Within GGA-PBEsol, CNTaW (Pmm2, #25) ((001)-plane biaxial strain: +2%) is found to have a unit-cell edge length a of 2.905 Å, a cell parameter along the b axis of 2.979 Å, a lattice parameter c of 4.998 Å, a crystallographic density Dx of 15.01 g/cc, an average nearest-neighbor distance of 2.220 Å and a shortest Ta–neighbor distance in the first coordination shell of 2.228 Å.

Within GGA-PBE, S8TaW3 (Pmm2, #25) (P = 8 GPa) is found to have an electronic density of states near the Fermi level (within about 0.4 eV) of 0.211 states/eV per atom.

palladium ditelluride (Pa-3, #205) was studied in PET-OMat-S (machine-learned potential), where its average volume per atom equals 24.9 A^3/atom. As measured, PdTe2 (P-3m1) has a volume of 23.90 Å³/atom (113 K, diffraction).

Within MACE-MPA-0 (machine-learned potential), ε-dititanium nitride (P4_2/mnm, #136) (-1.5% axial strain in the [100] direction) (remark: without LO-TO splitting) is found to have a highest phonon wavenumber at q = 0 (without LO–TO splitting) of 571 cm⁻¹.

Li2SiO3 (Cmc21) (-1.2% biaxial strain in the (001) plane) was studied in GGA-PBEsol, where its mh* (harmonic average over directions) equals 2.497 m₀, its elastic strain energy equals 1.749 meV/atom and its mean in-plane stress σ∥ (positive = tensile) equals -2.012 GPa.

Within r²SCAN, SrCaNb2O6 (P4/mmm) is found to have an E_form of -3.04 eV per atom.

HfN4Ti2Zr (Cm, #8) (+1.5% axial strain in the [010] direction) was studied in GGA-PBEsol, where its electronic density of states near the Fermi level (within about 0.2 eV) equals 0.400 states/eV per atom, its elastic strain energy equals 2.892 meV/atom and its σ_uniaxial (tensile > 0) equals 5.970 GPa.

Within GW (G₀W₀@PBE), BrCa2Cl3 (P-6m2, #187) is found to have a theoretical minimum direct band gap of 6.671 eV.

ZrO2 (P42/nmc) (+1.5% biaxial strain in the (001) plane) was studied in HSE, where its theoretical minimum direct band gap equals 5.522 eV. Experiment gives ZrO2 (tetragonal, P42/nmc) a smallest direct gap of 5.87 eV (film, nanostructure, 5 nm layers in Al2O3 nanolaminate, Al2O3 absorption subtracted, optical transmission and reflection).

indium arsenate (P3_121, #152) ((0001)-plane biaxial strain: +2.4%) was studied in r²SCAN, where its theoretical band gap Eg equals 3.02 eV.

B3InN4 (Imm2, #44) was studied in r2SCAN+rVV10 (remark: doubtful), where its mh* (harmonic average over directions) equals 0.535 m₀.

Within MACE-MPA-0 (machine-learned potential), hafnium germanate (P-42_1m, #113) (remark: without LO-TO splitting) is found to have a highest phonon wavenumber at q = 0 (without LO–TO splitting) of 780 cm⁻¹.

VOCl (Pmmn) was studied in r2SCAN+rVV10, where its theoretical band gap Eg equals 0.18 eV. Measurements on it find a band gap of 2.0 eV (orthorhombic layered oxyhalide (FeOCl type), optical absorption).

TiGeSi (Fdd2) (-1.6% biaxial strain in the (001) plane) was studied in GGA-PBEsol, where its unit-cell edge length a equals 4.805 Å, its cell parameter along the b axis equals 8.492 Å, its lattice parameter c equals 8.385 Å, its crystallographic density Dx equals 5.769 g/cc, its average nearest-neighbor distance equals 2.534 Å and its shortest Ge–neighbor distance in the first coordination shell equals 2.537 Å.

AgCuNi4Sn2 (P4/mmm, #123) (+1% [100] uniaxial strain, lateral dimensions fixed) was studied in GGA-PBE, where its electronic density of states near the Fermi level (within about 0.2 eV) equals 0.643 states/eV per atom.

HfWO4 (P4/mmm) was studied in GGA-PBE, where its E_form equals -2.34 eV per atom.